Simulation summary

Within DFT (PBE), a two-dimensional (2D) nanosheet of ordered Sb₂S₁.₅Se₁.₅ (+1% biaxial strain in its plane) is found to have a mean distance to the nearest neighbour of 2.591 Å, a height between the outermost atoms of 6.579 Å and a shortest distance from Sb to its first shell of neighbours of 2.501 Å. Within DFT (PBE), Zr₃S₄ (space group Cmmm) is found to have a longest distance from Zr to its first shell of neighbours of 2.667 Å. Within PBE0@PBE, ordered MgTe₀.₅S₀.₅ (space group P4/mmm) is found to have a theoretical band gap of 2.34 eV. Within SCAN, tetragonal PbTiO3 (space group P4mm) is found to have a theoretical band gap of 2.00 eV. Within PET-OMat-S (machine-learned potential), ZnCuMn₂ (space group P4/mmm) (remark: not the ground state) is found to have an elastic constant C11 of 91.57 GPa, an elastic constant C12 of 96.30 GPa, an elastic constant C13 of 85.11 GPa, an elastic constant C33 of 102.8 GPa and an elastic constant C44 of 86.95 GPa. Within MACE-MPA-0 (machine-learned potential), ScYAl2O6 (space group R32) is found to have an energy of formation of -3.36 eV per atom. Within DFT (PBEsol), In3PAs2 (space group I-4m2) (-1.5% biaxial strain in the (001) plane) (remark: without LO-TO splitting) is found to have a top optical phonon of 304 cm⁻¹. 4H-carborundum (space group P6₃mc) was studied in SCAN, where its theoretical band gap equals 2.60 eV. Experimentally, SiC (P63mc) has a band gap of 3.27 eV (4-layer polytype, optical). Within DFT-LDA, L10 FePt (space group P4/mmm) (at 20 GPa) is found to have a density of states within about 0.2 eV of the Fermi level of 0.783 states/eV per atom, a mean Fermi velocity of 4.316 10⁵ m/s, a spin polarisation near the Fermi level of -8.16 % and a largest spin moment on one atom of 2.679 μB. Experiment gives FePt (P4/mmm) an ordered moment of 2.8 μB (for Fe, by neutron diffraction, on a bulk sample). zinc-blende aluminium phosphide was studied in DFT (PBE), where its theoretical band gap equals 1.59 eV. Measurements on it find a band gap of 2.42 eV (zincblende, 300 K, indirect). Within DFT (PBEsol), Al₆AgAuLa₂ (space group P4mm) is found to have an energy of formation of -0.56 eV per atom. Within r2SCAN+D3(BJ), BiSbTe₃ (space group Cm) is found to have a theoretical band gap of 0.50 eV. LiPO2 (space group P3m1) was studied in SevenNet-0+D3(BJ) (machine-learned potential) (remark: without LO-TO splitting), where its top optical phonon equals 1021 cm⁻¹. Within DFT (PBEsol), L10 FeNi (space group P4/mmm) (+2% biaxial strain in the (001) plane, other dimensions held) is found to have a lowest optical phonon at the zone centre (negative if imaginary) of 201.8 cm⁻¹. Within DFT (PBE), TiMoCoAu (space group P4mm) (+0.8% biaxial strain in the (001) plane) is found to have a strain normal to the (001) plane of -0.922 %. Within DFT (PBEsol), In₂ScY₃N₆ (space group Pmmm) (+3% biaxial strain in the (001) plane) is found to have an energy relative to the unstrained cell of 26.26 meV/atom and a mean in-plane stress, positive in tension of 10.33 GPa. A two-dimensional (2D) nanosheet of chromium(III) bromide (CrBr₃) was studied in DFT (PBE), where its electron affinity equals 4.76 eV. GaLi₂ (space group P6₃/mmc) was studied in DFT (PBE), where its theoretical band gap equals 0.00 eV. Al₂GaP₃ (space group P3m1) (-2.4% biaxial strain in the (0001) plane, other dimensions held) was studied in PET-OMat-S+D3(BJ) (machine-learned potential), where its energy relative to the unstrained cell equals 16.46 meV/atom and its mean in-plane stress, positive in tension equals -5.677 GPa. BaAg2Al (space group R-3m) was studied in DFT (PBEsol), where its theoretical band gap equals 0.00 eV. WV₂RuO₁₀ (space group Pmn2₁) (+2% biaxial strain in the (001) plane) was studied in r2SCAN meta-GGA, where its volume equals 15.7 Å³ per atom. Cs2MoNaF6 (space group Fm-3m) (-2.4% biaxial strain in the (111) plane) was studied in DFT (PBEsol), where its net moment equals 0.30 μB per atom. Within rVV10, Sn₃ZnO₄ (space group P4mm) is found to have an energy of formation of -1.35 eV per atom. L12 AuPd₃ (space group Pm-3m) (+1% biaxial strain in the (110) plane) was studied in r2SCAN meta-GGA (remark: without LO-TO splitting), where its top optical phonon equals 196 cm⁻¹.